We ran r2SCAN+rVV10 on F-43m CdSe(110) on I41/amd CaCrO4(101) and found that its W_sep is 0.324 J/m^2, its minimum atom–atom distance between film and substrate is 2.31 Å and its interface dipole (ID) is 1.07 eV.
When hexagonal cadmium sulfide (10-10) covered by rhombohedral copper aluminum oxide (01-12) is calculated with r2SCAN+rVV10 with HSE06 band edges, the valence-band offset (CuAlO2 minus CdS) is 0.493 eV and the conduction-band offset (CuAlO2 minus CdS) is 1.80 eV.
We ran r2SCAN+rVV10 on P42/mnm GeO2(101) on P63mc BeO(10-10) and found that its W_sep is 1.75 J/m^2, its minimum atom–atom distance between film and substrate is 1.59 Å and its interface dipole (ID) is 0.661 eV.
When Ho2O2Se(01-11) covered by sodium chloride (100) is calculated with r2SCAN+rVV10 with HSE06 band edges (remark: 4f levels left out), the valence-band offset (NaCl minus Ho2O2Se) is -2.98 eV and the conduction-band offset (NaCl minus Ho2O2Se) is 0.740 eV.
When the GaSb0.625As0.375/Al0.75In0.25As heterojunction, (001) orientation, at the in-plane lattice constant of In0.235Ga0.765As is calculated with HSE06+SOC, the conduction-band offset (Al0.75In0.25As minus GaSb0.625As0.375) is 0.132 eV, the valence-band offset (GaSb0.625As0.375 minus Al0.75In0.25As) is 1.08 eV, the calculated band gap E_g of GaSb0.625As0.375 is 0.721 eV and the calculated band gap E_g of Al0.75In0.25As is 1.93 eV.
We ran r2SCAN+rVV10 on an aluminum(100)/nickel diantimonide (101) stack and found that its W_sep is 1.39 J/m^2, its minimum atom–atom distance between film and substrate is 2.48 Å and its work function difference (Al minus NiSb2) is -0.298 eV.
We ran DFT-r2SCAN on niobium diboride in contact with silicon(001) and found that its interfacial energy is 1.61 J/m^2.
We ran HSE06 with r2SCAN's spin-orbit shift on BiTeCl on GeS (remark: unreliable, as it has next to no gap) and found that its calculated band gap E_g of GeS is 2.38 eV and its calculated band gap E_g of BiTeCl is 1.54 eV.
Experimentally, MgS (Fm-3m) has a volume of 17.61 Å³/atom (diffraction). When zinc-blende MgS is calculated with DFT-r2SCAN, the mean atomic volume is 23 A^3/atom.
We ran r2SCAN+rVV10 on an iridium oxide (110)/magnesium oxide (100) stack (remark: this method failed a lab check: work of separation) and found that its W_sep is 1.02 J/m^2.
When Fm-3m MgO(100) on Fd-3m ZnRh2O4(110), fit 2 is calculated with r2SCAN+rVV10 with HSE06 band edges, the valence-band offset (MgO minus ZnRh2O4) is -0.644 eV and the conduction-band offset (MgO minus ZnRh2O4) is 3.12 eV.
We ran r2SCAN+rVV10 on P6/mmm NbAu2(10-10) on Pmc21 AlGaN2(010) [wurtzite (10-10)], fit 2 (remark: this method failed a lab check: work of separation) and found that its W_sep is 3.04 J/m^2.
When a ruthenium dioxide (101)/MgB9N(10-11) stack is calculated with r2SCAN+rVV10 (remark: this method failed a lab check: work of separation), the W_sep is 3.37 J/m^2.
When the In0.4375Ga0.5625As0.625P0.375/aluminum arsenide heterojunction, (001) orientation, at the in-plane lattice constant of GaAs is calculated with HSE06+SOC, the conduction-band offset (AlAs minus In0.4375Ga0.5625As0.625P0.375) is 0.272 eV, the valence-band offset (In0.4375Ga0.5625As0.625P0.375 minus AlAs) is 0.499 eV, the calculated band gap E_g of In0.4375Ga0.5625As0.625P0.375 is 1.20 eV and the calculated band gap E_g of AlAs is 1.97 eV.
We ran r2SCAN+rVV10 with HSE06 band edges on magnesium orthosilicate (100) covered by hafnium silicate (110) and found that its valence-band offset (HfSiO4 minus Mg2SiO4) is -2.87 eV and its conduction-band offset (HfSiO4 minus Mg2SiO4) is -2.37 eV.
We ran r2SCAN+rVV10 with HSE06 band edges on trigonal praseodymium(III) oxide (01-11) covered by trigonal lanthanum oxide (01-11) (remark: 4f levels left out) and found that its valence-band offset (La2O3 minus Pr2O3) is 0.0113 eV and its conduction-band offset (La2O3 minus Pr2O3) is 0.0896 eV.
We ran r2SCAN+rVV10 with HSE06 band edges on gallium selenide (0001) [P63/mmc] covered by molybdenum diselenide (0001) and found that its valence-band offset (MoSe2 minus GaSe) is 0.158 eV and its conduction-band offset (MoSe2 minus GaSe) is -0.234 eV.
When Ti2GaN [P63/mmc] is calculated with DFT-r2SCAN, the mean atomic volume is 13 A^3/atom.
We ran r2SCAN+rVV10 on a PtCoO2(0001)/tin dioxide (101) stack and found that its minimum atom–atom distance between film and substrate is 1.98 Å and its interface dipole (ID) is -1.81 eV.
When TiAl on InAlP2(001) is calculated with r2SCAN with HSE06 band edges (remark: this method failed a lab check: a barrier's change between two contacts on one III–V crystal; this method failed a lab check: a barrier's change between two nitrides or other such compounds on Si or Ge), the electron barrier height is 1.00 eV and the hole barrier height is 1.23 eV.
When a bcc tungsten(100)/ScPt3(100) stack, fit 3 is calculated with r2SCAN+rVV10, the W_sep is 5.07 J/m^2, the minimum atom–atom distance between film and substrate is 2.49 Å and the work function difference (W minus ScPt3) is -0.776 eV.
We ran r2SCAN+rVV10 with HSE06 band edges on F-43m ZnSe(110) on P63/mmc MoSe2(0001) and found that its valence-band offset (ZnSe minus MoSe2) is -0.749 eV and its conduction-band offset (ZnSe minus MoSe2) is 0.191 eV.
When TiTa2GeC2 [P63/mmc] is calculated with DFT-r2SCAN, the bulk modulus is 227 GPa.
We ran r2SCAN+rVV10 on Cd4OS3 [I-42m] and found that its density ρ is 5.20 g/cm^3, its energy relative to competing phases is 58 meV atom⁻¹ and its cohesive energy per atom is 3.03 eV/atom.
When iridium(111) bonded to potassium bromide (110) is calculated with r2SCAN+rVV10 with HSE06 band edges, the electron barrier height is 2.73 eV.
We ran r2SCAN+rVV10 on F-43m ZnSe(100) on P42/nmc ZrO2(001) and found that its W_sep is 0.453 J/m^2, its minimum atom–atom distance between film and substrate is 2.02 Å and its interface dipole (ID) is 0.726 eV.
We ran r2SCAN+rVV10 with HSE06 band edges on molybdenum(110) on monoclinic gallium oxide (100) (remark: this method failed a lab check: a barrier's change between two metals on one substrate) and found that its electron barrier height is 0.149 eV and its hole barrier height is 4.02 eV.
We ran rev-vdW-DF2 on MgB12C2 [Imma] and found that its net magnetization is 0.0 μB/atom.
We ran r2SCAN+rVV10 with HSE06 band edges on strontium peroxide (001) covered by strontium oxide (100) and found that its valence-band offset (SrO minus SrO2) is 0.460 eV and its conduction-band offset (SrO minus SrO2) is 0.530 eV.
When Nb3Si(110) on Sr3BiN(110), fit 2 is calculated with r2SCAN+rVV10 with HSE06 band edges (remark: this method failed a lab check: a barrier's change between two metals on one substrate), the electron barrier height is -0.344 eV.
We ran r2SCAN+rVV10 on a tantalum hemicarbide (10-10)/strontium sulfide (100) stack, fit 2 and found that its minimum atom–atom distance between film and substrate is 2.50 Å and its interface dipole (ID) is 1.72 eV.
When Fm-3m CaF2(110) on I-42d ZnSnP2(110) is calculated with r2SCAN+rVV10 with HSE06 band edges, the valence-band offset (CaF2 minus ZnSnP2) is -5.12 eV and the conduction-band offset (CaF2 minus ZnSnP2) is 2.66 eV.